DFT results

GGA-PBEsol run on chalcopyrite ZnSnP₂ [I-42d], Pd substituting for Sn (Pd_Sn), 1 of 8 replaced finished: calculated widest gap near the Fermi level = 0.311 eV, calculated gap between filled and empty levels = 0.000 eV; vs measured: ZnSnP2 (chalcopyrite, I-42d): band gap = 1.45 eV (300 K, direct, undoped)
HSE06 run on Sr₂Ag [C2/m], K substituting for Sr (K_Sr) (3-fold site), 1 of 24 replaced finished: substitution energy = 0.55 eV
TASK run on Ir₂CuAl₄ [R-3m] finished: density of states within about 0.4 eV of the Fermi level = 0.227 states/eV per atom
SCAN+rVV10 run on Ru₅Ir(10-10) surface [P-62m], 16.2 Å thick film finished: density of states within about 0.2 eV of the Fermi level = 1.126 states/eV per atom
r²SCAN run on KLiRhF6 [P312], (11-20) surface, 10.5 Å film finished: ionization energy = 7.14 eV
GGA-PBEsol run on Cs₄HClBr₂ [P2/m], S substituting for Cl (S_Cl), 1 of 4 replaced finished: net spin moment of the cell = 1 μB, largest spin moment on one atom = 0.475 μB
HISS run on LiRuBi2O6 [P21/c], Sn substituting for Bi, 1 in 8 (remark: not the ground state; doubtful: the cell isn't fully relaxed) finished: calculated widest gap near the Fermi level = 1.984 eV, calculated gap between filled and empty levels = 1.984 eV, net spin moment of the cell = 11 μB, largest spin moment on one atom = 1.797 μB
HISS run on Y₂ZnAl(110) surface [Fm-3m], 7.5 Å thick film finished: calculated band gap = 0.00 eV
HSE06 run on V₂MnPd₈, (100) slab, roughly 13 angstroms thick, using the ordered phase's crystallographic axes (remark: doubtful) finished: work function = 3.97 eV
GGA-PBEsol run on Cs₂InCrI₃Cl₃ [Fmm2] (remark: doubtful: the cell and its end members may not have kept one structure) finished: energy of mixing from Cs2InCrCl6 and Cs2InCrI6 in the Fm-3m structure = 19.68 meV/atom
r²SCAN run on Ru₂IrCo₄(11-20) surface [R3m], 6.5 Å thick film finished: density of states within about 0.2 eV of the Fermi level = 1.062 states/eV per atom, spin polarisation near the Fermi level = -27.38 %, largest spin moment on one atom = 2.137 μB
GGA-PBEsol run on chalcopyrite CdGeAs2 [I-42d], Mn substituting for Cd, 1 in 8 finished: net spin moment of the cell = 4.924 μB, largest spin moment on one atom = 3.960 μB
r2SCAN+D3(BJ)-ATM+SOC run on InGa2P3 [C2], (100) surface, 11.8 Å film finished: calculated band gap = 1.52 eV
MS0 run on CrSb3S8 [R-3m], sheet, 2 layers finished: magnetic moment = 0.15 μB per atom
r²SCAN run on Nb2CrRu [P4/mmm], (110) surface, 8.7 Å film (remark: doubtful: the cells may be in different spin or electronic states, so their differences needn't come from the stated change) finished: surface energy = 2.81 J/m²
HSE06 run on Rh₅Pd(110) surface [P4/mmm], 3.8 Å thick film finished: calculated band gap = 0.00 eV
r²SCAN run on BaBi₄O₆Cl₂ [I4/mmm], neutral missing O atom (v_O) (next to 2 Bi), 26-atom supercell, referenced to the pure elements (remark: doubtful: it includes the strain energy of another functional's geometry) finished: formation energy = 2.30 eV
GGA-PBEsol run on Sc₂ZrO [Cmmm], neutral missing Sc atom (v_Sc), 36-atom simulation cell finished: density of states within about 0.4 eV of the Fermi level = 0.929 states/eV per atom
WC run on Nb₂V₃Rh [P6₃/mmc] finished: density of states within about 0.4 eV of the Fermi level = 1.089 states/eV per atom
r²SCAN run on SrRh₂As₂ [I4/mmm] finished: lattice constant a = 4.044 Å, lattice constant c = 12.19 Å; vs measured: a = 4.112, c = 11.431 Å (single crystal, single-crystal X-ray diffraction)
GGA-PBEsol run on CaInN [P4/nmm] (remark: without LO-TO splitting) finished: highest zone-center phonon = 634 cm⁻¹
MS0 run on RhPd₃As₈ [R-3], Au substituting for Pd (Au_Pd), 1 of 6 replaced (remark: doubtful: it includes the strain energy of another functional's geometry) finished: substitution energy = 0.61 eV
LDA run on Ir₃Co₂(10-11) surface [R-3m], 9.2 Å thick film (remark: doubtful: it includes the strain energy of another functional's geometry) finished: surface energy = 3.57 J/m²
r²SCAN run on WZn₆ [Fm-3m], Ag substituting for Zn (Ag_Zn), 1 of 24 replaced finished: density of states within about 0.4 eV of the Fermi level = 0.545 states/eV per atom